First-principles data

1. MnP-type NiSi in Pnma, (001) surface, 8.3 Å film: PBEsol mean NN distance 2.254 Å, slab thickness between the outermost nuclei 6.768 Å, minimum atomic pair distance r_min 2.214 Å
2. HfTi3N4 in R-3m, neutral Ti vacancy (site 2 of 2), 32-atom cell: r²SCAN near-Fermi-level density of states (DOS, window half-width ≈ 0.4 eV) 0.373 states/eV per atom
3. Pb3CdS2Se2 in I4/mmm: r²SCAN E_f -0.64 eV per atom
4. chalcopyrite GaCuSe2(110), 7.9 Å film: PBE electron affinity χ 4.00 eV; vs measured: GaCuSe2 (I-42d): electron affinity = 4 eV
5. RhCo2, (001) film, about 12 Å thick ({110} on the underlying cubic axes), with Pt for the outermost Co: PBE total magnetic moment per atom 0.98 μB per atom
6. mitrofanovite Pt3Te4(10-11), 6.9 Å film: PBE γ_surf 0.58 J m-2
7. TiSi3C4(11-20) in P3m1, 7.8 Å film: PET-OMAD-S (machine-learned potential) γ_surf 2.31 J m-2
8. CdSb in Pbca: LDA V/N 27.6 A^3/atom; vs measured: volume = 28.46 Å³/atom (diffraction)
9. HgKSb(11-20) in P63/mmc, 9.6 Å film: revPBE+D3(BJ) (remark: doubtful: it includes the strain energy of another functional's geometry) γ_surf 0.53 J m-2
10. Fe2BaS3(110) in Cmcm, 13.6 Å film: PBE (remark: doubtful) near-Fermi-level density of states (DOS, window half-width ≈ 0.2 eV) 0.661 states/eV per atom
11. ordered BaZr0.5Ti0.5O3 in Fm-3m, substitutional strontium impurity at the barium site, 1 in 8: PBEsol calculated largest spacing between adjacent energy levels near the Fermi level 2.369 eV, calculated energy gap between occupied and unoccupied states 2.369 eV; vs measured: undoped BaZr0.5Ti0.5O3 (alloy, Pm-3m): band gap = 3.3 eV (diffuse reflectance)
12. TaTiO4 in I-4m2: PBE total magnetic moment per atom 0.13 μB per atom
13. ordered Hf0.5Ti0.5B2 in P6/mmm, substitutional niobium impurity at the titanium site, 1 in 4: PET-MAD-S 1.6 (machine-learned potential) substitution energy 0.78 eV
14. rhombohedral Bi in R-3m: PBEsol a 4.525 Å, unit cell dimension c 11.65 Å, theoretical density 10.08 g/cm^3, mean NN distance 3.080 Å, minimum atomic pair distance r_min 3.080 Å; vs measured: a = 4.547, c = 11.861 Å (X-ray diffraction), density = 9.8 g/cm³ (native bismuth)
15. FeO in Fm-3m: PBE near-Fermi-level density of states (DOS, window half-width ≈ 0.4 eV) 0.773 states/eV per atom, spin polarization around the Fermi energy -89.51 %, maximum site-projected spin moment 3.619 Bohr magnetons; vs measured: ordered moment = 4.03 μB (for Fe, for the composition Fe₀.₉₉O, at 8 K, by neutron diffraction, on a powder)
16. TiTaSi2 in R-3m: PET-OMat-S (machine-learned potential) Voigt–Reuss–Hill shear modulus 35.42 GPa, E_Hill 97.24 GPa, elastic stiffness constant C11 183.9 GPa, elastic stiffness constant C12 81.23 GPa, elastic stiffness constant C13 118.1 GPa, elastic stiffness constant C33 141.9 GPa